DFT results

With DFT (PBEsol), we obtain for Heusler Ru2AlTi (remark: without LO-TO splitting) a highest-frequency Γ mode without LO–TO splitting of 333 1/cm.
With DFT (PBEsol), we obtain for delafossite AlCuO2 (R-3m) (remark: without LO-TO splitting) a highest-frequency Γ mode without LO–TO splitting of 753 1/cm. When AlCuO2 (R-3m) is measured, the highest zone-centre phonon is 767.2 cm⁻¹ (rhombohedral delafossite, Raman spectroscopy).